Computed values

Compound; Space group; Case; Functional; Remark; Result; measured
Li2SrSiO4; I-42m; -; DFT-HSE06; -; theoretical minimum direct energy gap 7.409 eV; -
InB3N4; P-43m; -; HSE06+BSE; -; "binding energy E_b of the lowest-energy direct exciton 0.281 eV; n(589 nm) with excitonic effects 2.393"; -
barium magnesium silicide BaMgSi3; I-4m2; -; AM05; -; cell volume per atom 21.5 Å³ per atom; -
intermetallic Nb2TaIr; P4_2/mmc; -; HSEsol; -; theoretical energy band gap 0.00 eV; -
ordered Mg0.5Zn0.5Se; R3m; -; MGGAC; -; average electron effective mass 0.20 m0; -
Sn2BiSbSe5; Cm; -; MS-B86bl; -; E_f -0.26 eV per atom; -
intermetallic Sc3Al; I4/mmm; in the Sc3Ga lattice; DFT-HSE06; -; theoretical energy band gap 0.00 eV; -
scandium yttrium oxide ScYO4; Cm; -; DFT-HSE06; -; theoretical energy band gap 5.45 eV; -
TiCrSn2O8; Immm; -; PET-OMat-S (machine-learned potential); doubtful: the cell and its end members may not have kept one structure; excess enthalpy over a mechanical mixture of Cmmm CrSnO4 and Cmmm TiSnO4 11.44 meV/atom; -
epsilon-InSe; -; uniaxial strain ∥ [11-20]: +1.5%; r²SCAN+D3(BJ); -; theoretical energy band gap 0.72 eV; unstrained InSe (P-6m2): band gap = 1.31 eV (4 K, near-band-edge photoluminescence peak)
Cd5S3Te2; Imm2; -; DFT-HSE06; -; "theoretical minimum direct energy gap 1.104 eV; hole conductivity effective mass (directional harmonic mean) 0.447 m0"; -
In2Al2Sb3As; P-4m2; -; SevenNet-l3i5 (machine-learned potential); -; bulk modulus 45 GPa; -
ordered Cd0.75Hg0.25S; P-43m; -; Stillinger-Weber (force field); -; cell volume per atom 24.9 Å³ per atom; -
intermetallic ZrPdIn5; P4/mmm; -; DFT-HSE06; -; D(E) averaged from about 0.2 eV below to about 0.2 eV above E_F 0.310 states/eV per atom; -
Fe7Pd; R-3m; -; DFT-PBEsol; -; "c13 108.4 GPa; c33 322.7 GPa; c44 75.16 GPa; largest local magnetic moment (spin contribution) 2.746 Bohr magnetons; Poisson's ratio from the Hill-averaged bulk and shear moduli 0.298; longitudinal sound velocity v_l (polycrystalline) 5.679 km s⁻¹"; -
intermetallic ScLaPt2Al2; P-3m1; external pressure of 12 GPa; DFT-HSE06; -; cell volume per atom 18.2 Å³ per atom; -
intermetallic VIrPd; P6_3/mmc; -; SevenNet-0 (machine-learned potential); -; "c11 218.5 GPa; c12 282.0 GPa; c13 134.7 GPa; c33 412.3 GPa; c44 18.12 GPa"; -
gold selenide Au5Se; P-62m; -; MS2; -; D(E) averaged from about 0.2 eV below to about 0.2 eV above E_F 0.177 states/eV per atom; -
AgGaPH; P3m1; in the KGaPH lattice; SOGGA11-X; -; theoretical minimum direct energy gap 3.215 eV; -
barium lutetium oxide Ba3Lu2O7; I4/mmm; -1% equibiaxial strain in (110); DFT-r2SCAN; -; "D(E) averaged from about 0.4 eV below to about 0.4 eV above E_F 0.827 states/eV per atom; energy difference ΔE with respect to the unstrained lattice 1.936 meV/atom; mean in-plane stress (negative in compression) -2.001 GPa"; -
GaSc3SeTe5; Pm; -; r²SCAN+rVV10; -; cell volume per atom 28.9 Å³ per atom; -
NiAs-type NbS; -; uniaxial strain ∥ [1-100]: +2%; DFT-PBEsol; -; lowest zone-center optical phonon frequency (negative if imaginary) 148.7 cm-1; -
lanthanum scandium sulfide La3ScS6; P3m1; -; SCAN0; -; theoretical minimum direct energy gap 3.769 eV; -
rubidium lithium rhodium bromide Rb2LiRhBr6; P-3m1; uniaxial strain ∥ [11-20]: +1%; DFT-r2SCAN; -; "energy difference ΔE with respect to the unstrained lattice 0.224 meV/atom; uniaxial stress σ (positive in tension) 0.234 GPa"; -
PbGe3Te8; P422; -; DFT-PBEsol; -; "D(E) averaged from about 0.4 eV below to about 0.4 eV above E_F 0.295 states/eV per atom; ω_max(Γ) of the simulation cell 155.2 cm-1"; -
lanthanum gallium iron oxide La2GaFeO6; R-3; -; DFT-PBEsol; not the ground state; cell volume per atom 11.8 Å³ per atom; -
Rh4GaAlSn2; Pmmm; -; DFT-PBEsol; -; bulk modulus 187 GPa; -
lanthanum nickel germanide LaNiGe; P-6m2; -; DFT (LDA); doubtful: it includes the strain energy of another functional's geometry; E_f -0.70 eV per atom; -
Zr2Ag2AlGa; P-6m2; -; SevenNet-l3i5 (machine-learned potential); doubtful: the cell and its end members may not have kept one structure; excess enthalpy over a mechanical mixture of P-6m2 ZrAgAl and P-6m2 ZrAgGa -5.654 meV/atom; -
potassium lithium platinum fluoride KLiPtF6; P312; -; SevenNet-0 (machine-learned potential); -; bulk modulus 28 GPa; -
ordered Si0.75Ge0.25; Fm-3m; -; r²SCAN+rVV10; -; theoretical energy band gap 0.00 eV; -
intermetallic Ta4Cr3; P6/mmm; uniaxial strain ∥ [0001]: +1.2%; DFT-r2SCAN; -; lowest zone-center optical phonon frequency (negative if imaginary) 109.4 cm-1; -